{"compound": "Cd5S4Se", "space_group": "R3m", "method": "GGA-PBE", "cell length a [Å]": 4.227, "lattice parameter c [Å]": 51.83}
{"compound": "alpha-quartz GeO2", "space_group": "P3221", "system": "neutral Ge vacancy, 27-atom cell", "method": "GGA-PBEsol", "remark": "doubtful", "maximum spin magnetic moment on a single atom [μ_B]": 0.829}
{"compound": "omega-Zr", "space_group": "P6/mmm", "system": "neutral C interstitial, 36-atom simulation cell", "method": "r²SCAN", "density of electronic states g(E) within roughly 0.4 eV on either side of the Fermi level [states/eV per atom]": 0.876}
{"compound": "orthorhombic OsB2", "method": "GGA-PBEsol", "cell length a [Å]": 2.866, "b [Å]": 4.679, "lattice parameter c [Å]": 4.070, "experiment": "a = 4.684, b = 2.871, c = 4.075 Å (on the paper's own axes)"}
{"compound": "PtZrHfS6", "system": "two-dimensional crystal", "method": "HSE06@PBE", "theoretical maximum bandgap in the neighbourhood of the Fermi energy [eV]": 2.194, "theoretical highest occupied to lowest unoccupied eigenvalue gap [eV]": 2.194}
{"compound": "GaAl3MgCdO8", "space_group": "R3m", "method": "LDA", "electron effective mass [mₑ]": 0.33}
{"compound": "SnSi11", "space_group": "R3", "system": "neutral Li interstitial, 48-atom cell", "method": "LDA", "maximum atomic displacement in the host lattice [Å]": 0.087}
{"compound": "Ni2Ru3PtSi3", "space_group": "Amm2", "method": "GGA-PBEsol", "density of electronic states g(E) within roughly 0.4 eV on either side of the Fermi level [states/eV per atom]": 0.671}
{"compound": "rock-salt TiN", "space_group": "Fm-3m", "system": "(110) surface, 10.5 Å film", "method": "BLYP", "work function Φ [eV]": 2.98, "experiment": "TiN (Fm-3m): work function 4.7 eV"}
{"compound": "CoFeB2", "space_group": "Pmn21", "method": "GGA-PBE", "net magnetization [Bohr magnetons per atom]": 0.29}
{"compound": "Hf3Si3P8", "space_group": "Imm2", "system": "neutral P vacancy (site 3 of 4), 28-atom cell, from the pure elements", "method": "GGA-PBEsol", "remark": "doubtful: it includes the strain energy of another functional's geometry", "defect formation energy [eV]": 0.15}
{"compound": "Ga2Al3P5", "space_group": "Cm", "system": "neutral P vacancy (site 4 of 5), 30-atom cell", "method": "r²SCAN0", "theoretical maximum bandgap in the neighbourhood of the Fermi energy [eV]": 1.272, "net μ_spin per cell [μ_B]": 1, "maximum spin magnetic moment on a single atom [μ_B]": 0.236}
{"compound": "Mo2SeTe3", "space_group": "P3m1", "system": "neutral Mo on the Te site (site 3 of 3), 24-atom supercell, referenced to the pure elements", "method": "MACE-MPA-0 (machine-learned potential)", "remark": "doubtful: it includes the strain energy of another functional's geometry", "defect formation energy [eV]": 3.12}
{"compound": "SnSiS2Te2", "space_group": "Pm", "system": "two-dimensional crystal, 1-layer", "method": "r²SCAN+rVV10", "remark": "doubtful", "work function Φ [eV]": 5.24}
{"compound": "Ni2MoFe2", "space_group": "C2/m", "method": "LAK", "remark": "doubtful", "net magnetization [Bohr magnetons per atom]": 1.26}
{"compound": "(110)-oriented CsCl-type FeV surface", "system": "12.2 Å thick", "method": "GGA-PBE", "remark": "doubtful", "work function Φ [eV]": 4.46}
{"compound": "TaS2", "space_group": "R-3m", "system": "sheet, 3 layers", "method": "PBE+D3(BJ)", "cleavage energy Ecl [J m-2]": 0.59}
{"compound": "LiZr", "space_group": "P4/nmm", "method": "GGA-PBE", "theoretical band gap Eg [eV]": 0.00}
{"compound": "CoLiPO4", "space_group": "I-4", "method": "GGA-PBE", "maximum spin magnetic moment on a single atom [μ_B]": 2.691, "experiment": "CoLiPO4 (Pnma): ordered moment 3.54 μB (for Co, at a low temperature, by neutron diffraction, on a single crystal)"}
{"compound": "BiSb3Se2Te4", "space_group": "Cm", "method": "optB88-vdW", "remark": "doubtful: it includes the strain energy of another functional's geometry", "formation energy from the elements [eV atom⁻¹]": -0.20}
{"compound": "MoS2", "system": "sheet, under +1.5% of biaxial strain in its plane", "method": "HSE06@PBE", "VBM depth below vacuum [eV]": 6.13}
{"compound": "NiCoHfSi2", "space_group": "I-4m2", "method": "GGA-PBEsol", "formation energy from the elements [eV atom⁻¹]": -0.80}
{"compound": "(110)-oriented chalcopyrite InAgSe2 surface", "space_group": "I-42d", "system": "13.1 Å thick", "method": "MS2", "EA [eV]": 4.65}
{"compound": "(11-20)-oriented In2AsSb surface", "space_group": "P3m1", "system": "8.9 Å thick", "method": "GGA-PBEsol", "EA [eV]": 3.94}